Computed values

MgAuPtAl in F-43m, on the lattice of MgRhPtAl / r2SCAN / EPC constant λ 0.412 / electronic mean free path ℓ at 300 K 19.90 nm
ordered Al0.5Ga0.5SbO4 in P2, +1% biaxial strain parallel to (001), zero out-of-plane strain / HSE06 / calculated smallest valence-to-conduction band gap at the same k-point 3.514 eV
ordered ZnS0.5Se0.25Te0.25 in Cm / PBEsol / directionally averaged hole effective mass (harmonic mean) 0.309 mₑ / VRH shear modulus G 28.70 GPa / Young's modulus (Voigt–Reuss–Hill average) 75.06 GPa / ν (Hill average) 0.308 / longitudinal sound velocity vl (polycrystalline) 4.539 km s⁻¹
chalcopyrite BeGeN2, (100) biaxial strain, ε = +1.6% / LDA / average volume per atom 9.3 Å^3/atom
Sr2Zn2Al in Immm / MACE-MPA-0 (machine-learned potential) / bulk modulus K 34 GPa
Cr3V2 in I4/mmm, (110) biaxial strain, ε = +1% / HSE06 / calculated Eg 0.00 eV
BiSb3Te6 in Cm / rVV10 / calculated Eg 0.19 eV; vs lab value: BiSb3Te6 (alloy, R-3m): band gap = 0.17 eV (FTIR absorption edge)
KHg2InSe4 in I222 / vdW-DF3-opt2 / directionally averaged hole effective mass (harmonic mean) 1.131 mₑ
ordered In0.5Ga0.5P0.5Sb0.5 in Pmm2 / SG4 (remark: without LO-TO splitting) / highest-frequency Γ mode without LO–TO splitting 308 cm⁻¹
CuWHf in P4/nmm / PBEsol / mass per unit volume 14.83 g/cm^3 / mean NN distance 2.678 Å / length of lattice vector a 3.220 Å / lattice parameter c 9.197 Å / ⟨d⟩ from the W site to its 14 NNs 2.975 Å
Sn2HfSe5Te in Cm, fixed HfPt2Se5Te cell / HSE06 / calculated Eg 0.29 eV
In3Te in R-3m / HSE06 / electronic DOS in a window of about ±0.2 eV centered on the Fermi energy 0.342 states/eV per atom / mean magnitude of the group velocity on the Fermi surface 10.70 10⁵ m/s
beta-NbNO, (010) biaxial strain, ε = +0.5% / AM05 / strain energy 0.607 meV per atom / half-trace of the in-plane stress tensor (compression negative) 2.239 GPa
Cs2MoOBr5 in I4mm, -3% biaxial strain in the (001) plane / HSE06 / strain along the (001) plane normal 2.681 %
PdNb in Pmma / LDA / electronic DOS in a window of about ±0.2 eV centered on the Fermi energy 0.951 states/eV per atom / mean magnitude of the group velocity on the Fermi surface 3.736 10⁵ m/s
Li2Sr2PBi in P-6m2 / r2SCAN / average electron effective mass 0.41 mₑ
rock-salt BaO, (001) biaxial strain, ε = -0.5% / LDA / average volume per atom 20.2 Å^3/atom
In2NaI3 in Immm / LDA (VWN) / directionally averaged hole effective mass (harmonic mean) 0.470 mₑ
ordered AuBr0.5I0.5 in P-42_1m, +1% strain along [110], no Poisson relaxation / DD-r2SCANH+SOC / calculated smallest valence-to-conduction band gap at the same k-point 2.823 eV
Mo2W5Ta in I4/mmm / SCAN+rVV10 / average volume per atom 15.8 Å^3/atom
MgKAs in P4/nmm / PBEsol / average volume per atom 26.4 Å^3/atom
CsBe4P2As in P4/mmm / mTASK / average electron effective mass 0.35 mₑ
ordered Ge0.875Si0.125 in Cm, shear strain of +2.25% between the [100] and [010] directions / r2SCAN / calculated smallest valence-to-conduction band gap at the same k-point 0.475 eV
AgCd2Y3 in P4/mmm / PET-MAD-S 1.6 (machine-learned potential) / VRH shear modulus G 29.65 GPa / Young's modulus (Voigt–Reuss–Hill average) 77.01 GPa / elastic tensor component C11 89.96 GPa / elastic tensor component C12 50.14 GPa / elastic tensor component C13 51.30 GPa / elastic tensor component C33 88.70 GPa
ordered In0.25Ga0.75N in Pmm2 / r2SCAN / average volume per atom 12.3 Å^3/atom
ordered MgSe0.5S0.5 in P4/nmm, 4/4 superlattice / r2SCAN / mass per unit volume 3.492 g/cm^3 / mean NN distance 2.603 Å / length of lattice vector a 3.775 Å / lattice parameter c 21.31 Å / average distance from Se to its 6 nearest neighbors 2.699 Å / average distance from S to its 6 nearest neighbors 2.636 Å
CdZnMgGe3As6 in P1 / HSE06 / excess enthalpy over a mechanical mixture of C2 MgZn2Ge3As6 and C2 MgCd2Ge3As6 3.737 meV per atom
ordered Cs0.5Rb1.5NaP in P3m1 / r2SCAN / mass per unit volume 2.934 g/cm^3 / mean NN distance 3.312 Å / length of lattice vector a 5.295 Å / lattice parameter c 11.59 Å / average distance from Rb to its 11 nearest neighbors 3.631 Å / average distance from Cs to its 11 nearest neighbors 3.729 Å
Ga2AgLu3 in P4/mmm / r2SCAN / calculated Eg 0.00 eV
Ni2Co5Mn in I4/mmm, fixed MnCo5Pt2 cell / PBEsol / electronic DOS in a window of about ±0.2 eV centered on the Fermi energy 1.140 states/eV per atom / spin polarization near EF -56.77 % / largest atomic spin magnetic moment 3.089 μB
AgRhRu4 in P-6m2 / MS2 / electronic DOS in a window of about ±0.2 eV centered on the Fermi energy 1.027 states/eV per atom
AuP2 in P21/c / r2SCAN (remark: without LO-TO splitting) / highest-frequency Γ mode without LO–TO splitting 451 cm⁻¹